Calculated properties

With GLLB-SC, we obtain for hexagonal LiNbO$_2$ [P6$_3$/mmc] a computed min. direct gap of 2.411 eV.
Calculations on KYF4 [R-3m] (-3.6% uniaxial strain along [11-20]) with GGA-PBEsol yield a computed min. direct gap of 7.242 eV.
Calculations on orthorhombic AgGaSeS [I2$_1$2$_1$2$_1$] (-1% equibiaxial strain in (001)) with PBE0@PBE yield a computed min. direct gap of 2.517 eV. As measured, AgGaSeS (alloy, I-42d) has a band gap of 2.33 eV (nanostructure, UV-vis absorption edge extrapolation).
Calculations on tetragonal ordered In$_{0.5}$Sc$_{0.5}$N [P-4m2] with PBE0 yield a computed min. direct gap of 3.695 eV.
Calculations on orthorhombic ordered W$_{0.5}$Mo$_{0.5}$Se$_2$ [Pmma] (ε$_{biax}$ = +2% in the (100) plane, all other strains zero) with HSE06@PBE yield a computed min. direct gap of 1.600 eV. Measurements on unstrained W0.5Mo0.5Se2 (alloy, P63/mmc) find a smallest direct gap of 1.6 eV (80 K, reflectance).
With HSE, we obtain for Ba3In2O6 [I4/mmm] (-2.4% uniaxial strain along [001]) a computed min. direct gap of 2.712 eV.
With HSE, we obtain for trigonal MgSiN$_2$ [P3m1] a computed min. direct gap of 2.737 eV. In the lab, MgSiN2 (Pna21) shows a smallest direct gap of 6.35 eV (film, optical transmittance).
With SCAN, we obtain for willemite-II Si3N4 [I-43d] a computed min. direct gap of 4.890 eV. In the lab, Si3N4 (Fd-3m) shows a band gap of 5.05 eV.
With HSE06@PBE, we obtain for a sheet of HfSn3S8 (+1% biaxial strain in its plane) a computed min. direct gap of 1.881 eV.
With r2SCANh, we obtain for cubic TiCoBi [F-43m] (same cell size and shape as ZrCoBi) a computed min. direct gap of 2.050 eV and a largest local magnetic moment (spin contribution) of 0.000 Bohr magnetons.
Calculations on trigonal Sn$_2$GeSeTe$_2$ [P3m1] with GGA-PBEsol yield a computed min. direct gap of 0.223 eV.
Calculations on GeBiSbSe4 [R3m] with HSE (remark: doubtful: the step to a band edge, which was taken from another method's bands, may not hold here) yield a computed min. direct gap of 0.498 eV.
Calculations on tetragonal ordered InP$_{0.5}$As$_{0.5}$ [P-4m2] with revPBE+D3(BJ) yield a computed min. direct gap of 0.185 eV.
With LAK, we obtain for orthorhombic Na$_2$MgSe$_2$ [Ibam] (uniaxial strain ∥ [001]: +2.4%, transverse dimensions constant) a computed min. direct gap of 3.114 eV.
With GW (G0W0@PBE), we obtain for zinc-blende SiC (+1.5% [110] uniaxial strain) a computed min. direct gap of 5.459 eV. In the lab, unstrained SiC (3C, F-43m) shows a smallest direct gap of 6.0 eV (298 K).
With PW91, we obtain for monoclinic Y$_3$In$_4$N$_7$ [C2/m] a computed min. direct gap of 1.271 eV.
With GGA-PBEsol, we obtain for rhombohedral ordered PbS$_{0.5}$Se$_{0.5}$ [R-3m] a computed min. direct gap of 0.186 eV. When PbS0.5Se0.5 (alloy, Fm-3m) is measured, the band gap is 0.33 eV (300 K).
With rev-vdW-DF2, we obtain for monoclinic ordered GeS$_{0.25}$Se$_{0.75}$ [Pm] (-1.6% equibiaxial strain in (001)) a computed min. direct gap of 0.716 eV.
Calculations on monoclinic ScCu$_2$InO$_4$ [C2/m] (-3% equibiaxial strain in (001)) with B3LYP yield a computed min. direct gap of 3.469 eV.
Calculations on hexagonal ordered W$_{0.5}$Mo$_{0.5}$S$_2$ [P-6m2] (-1.5% equibiaxial strain in (0001)) with PBE0 yield a computed min. direct gap of 3.076 eV. In the lab, unstrained W0.5Mo0.5S2 (alloy, P63/mmc) shows a smallest direct gap of 1.86 eV (300 K, A exciton transition energy, exciton binding not added).
With HSE06@PBE, we obtain for monoclinic GaAl$_5$P$_5$As [Cm] a computed min. direct gap of 2.555 eV.
With r²SCAN, we obtain for tetragonal ZrOS [P4/nmm] (+2% equibiaxial strain in (001)) a computed min. direct gap of 1.335 eV.
With HSE, we obtain for a 2D form of WSTe a computed min. direct gap of 2.226 eV.
With GGA-PBE, we obtain for karrooite (MgTi$_2$O$_5$) (-1% equibiaxial strain in (100)) a computed min. direct gap of 2.809 eV. Measurements on unstrained MgTi2O5 (Cmcm) find a band gap of 3.6 eV (298 K).